Simulation summary

MgZnO₂ (P3m1, #156), ε_[112̄0] = -1.5%, uniaxial | DFT-HSE06 | computed direct gap Eg,dir 3.489 eV [measured: MgZnO2 (alloy, P63mc): band gap = 4.5 eV (film)]